{"compound": "MnNi4Al3", "space_group": "Im-3m, cubic", "method": "r2SCAN, quasi-harmonic to first order", "mean linear thermal expansion at 300 K by r2SCAN [10⁻⁶/K]": 11.5, "mean linear thermal expansion from 300 to 1000 K by r2SCAN [10⁻⁶/K]": 12.4, "mean Grüneisen parameter at 300 K by r2SCAN": 1.80, "thermal pressure coefficient at 300 K by r2SCAN [MPa/K]": 5.69}
{"compound": "clinopyroxene MgGeO3", "space_group": "C2/c, monoclinic", "measured": "MgGeO3 (R-3): linear thermal expansion coefficient 7.77 10⁻⁶/K (333 K, X-ray powder diffraction), linear thermal expansion coefficient 6.84 10⁻⁶/K (in the basal plane, 315 K, X-ray powder diffraction)", "method": "r2SCAN, quasi-harmonic to first order", "mean linear thermal expansion at 300 K by r2SCAN [10⁻⁶/K]": 8.0, "mean linear thermal expansion from 300 to 1000 K by r2SCAN [10⁻⁶/K]": 9.8, "mean Grüneisen parameter at 300 K by r2SCAN": 1.05, "thermal pressure coefficient at 300 K by r2SCAN [MPa/K]": 2.84, "thermal expansion along a at 300 K by r2SCAN [10⁻⁶/K]": 9.2, "thermal expansion along b at 300 K by r2SCAN [10⁻⁶/K]": 10.5}
{"compound": "zinc blende GeC", "space_group": "F-43m, cubic", "method": "r2SCAN, quasi-harmonic to first order", "mean linear thermal expansion at 300 K by r2SCAN [10⁻⁶/K]": 3.6, "mean linear thermal expansion from 300 to 1000 K by r2SCAN [10⁻⁶/K]": 5.2, "mean Grüneisen parameter at 300 K by r2SCAN": 0.871, "thermal pressure coefficient at 300 K by r2SCAN [MPa/K]": 1.97}
{"compound": "Lu2Si2O7", "space_group": "C2/m", "measured": "linear thermal expansion coefficient 5.4 10⁻⁶/K (polycrystal, 295 to 1523 K, dilatometry up to 1250 °C)", "method": "r2SCAN, quasi-harmonic to first order", "mean linear thermal expansion at 300 K by r2SCAN [10⁻⁶/K]": 2.0, "mean linear thermal expansion from 300 to 1000 K by r2SCAN [10⁻⁶/K]": 3.13, "mean Grüneisen parameter at 300 K by r2SCAN": 0.41, "thermal pressure coefficient at 300 K by r2SCAN [MPa/K]": 0.92}
{"compound": "Cu4TiTe4", "space_group": "I-42m, tetragonal", "method": "r2SCAN, quasi-harmonic to first order", "mean linear thermal expansion at 300 K by r2SCAN [10⁻⁶/K]": 14.3, "mean linear thermal expansion from 300 to 1000 K by r2SCAN [10⁻⁶/K]": 14.8, "mean Grüneisen parameter at 300 K by r2SCAN": 1.44, "thermal pressure coefficient at 300 K by r2SCAN [MPa/K]": 2.39}
{"compound": "Hf3BN2", "space_group": "Immm, orthorhombic", "method": "r2SCAN, quasi-harmonic to first order", "mean linear thermal expansion at 300 K by r2SCAN [10⁻⁶/K]": 6.7, "mean linear thermal expansion from 300 to 1000 K by r2SCAN [10⁻⁶/K]": 7.75, "mean Grüneisen parameter at 300 K by r2SCAN": 1.80, "thermal pressure coefficient at 300 K by r2SCAN [MPa/K]": 4.74}
{"compound": "Ti2Al4C5", "space_group": "R-3m", "method": "r2SCAN, quasi-harmonic to first order", "mean linear thermal expansion at 300 K by r2SCAN [10⁻⁶/K]": 7.2, "mean linear thermal expansion from 300 to 1000 K by r2SCAN [10⁻⁶/K]": 9.04, "mean Grüneisen parameter at 300 K by r2SCAN": 1.61, "thermal pressure coefficient at 300 K by r2SCAN [MPa/K]": 4.19}
{"compound": "Hg3BeS4", "space_group": "I-42m, tetragonal", "method": "r2SCAN, quasi-harmonic to first order", "mean linear thermal expansion at 300 K by r2SCAN [10⁻⁶/K]": 6.6, "mean linear thermal expansion from 300 to 1000 K by r2SCAN [10⁻⁶/K]": 7.6, "mean Grüneisen parameter at 300 K by r2SCAN": 0.78, "thermal pressure coefficient at 300 K by r2SCAN [MPa/K]": 1.29}